Computed values

Task: estimate the vdW-DF3-opt2 result for InCl₃ (space group C2/m, #12).
Answer: lattice parameter a 6.427 Å, b-axis lattice constant 11.117 Å, c-axis length 6.249 Å and β 109.66 °
Experiment gives it a = 6.415, b = 11.09, c = 6.292 Å (229.99 K, X-ray diffraction, on the paper's own axes).

Task: estimate the LDA result for MgGa₂S₄ (space group C2/c, #15).
Answer: lattice parameter a 12.518 Å, b-axis lattice constant 22.350 Å, c-axis length 6.317 Å and β 108.84 °

Task: estimate the rev-vdW-DF2 result for CsH₂PO₄ (space group P2₁/m, #11).
Answer: formation energy -1.9 eV/atom
Measurements on it find a formation enthalpy of -374 kcal/mol (298 K).

Q: What does revPBE give for Pb₂MnO₄ (space group P4̄2₁c, #114) (remark: in its own antiferromagnetic order)?
A: The total magnetic moment per atom is 0.0 μB/atom.

Task: estimate the LDA result for LiN₃ (space group C2/m, #12).
Answer: incompressibility 49 GPa
Experimentally, it has a bulk modulus of 19.1 GPa (equation of state).

Q: What does r2SCAN+rVV10 give for SrIn₂As₂ (space group P6₃/mmc, #194)?
A: The calculated band-gap energy is 0.1 eV.

Q: What does r2SCAN+rVV10, corrected for spin-orbit coupling give for SbF₃ (space group Ama2, #40)?
A: The formation energy is -2.5 eV/atom.
Experiment gives it a formation enthalpy of -915.5 kJ/mol, or -2.372 eV/atom (orthorhombic, 298 K).

Task: estimate the BLYP result for A15 Cr₃Si.
Answer: incompressibility 221 GPa